{"formula": "sodium tin phosphide NaSnP", "sg": "#186", "xc": "DFT-PBEsol", "unit cell dimension a [Å]": 3.868, "unit-cell parameter c [Å]": 11.63, "density [g/cm³]": 3.805, "nearest-neighbor distance averaged over all atoms [Å]": 2.712, "lab value": "a = 3.882, c = 11.68 Å (298 K, powder XRD)"}
{"formula": "InAl2PAs2", "sg": "P3m1", "case": "-0.75% uniaxial strain along [1-100]", "xc": "GFN1-xTB (tight binding)", "energy relative to the unstrained structure [meV per atom]": 0.245, "applied uniaxial stress (σ > 0 for tension) [GPa]": -0.477}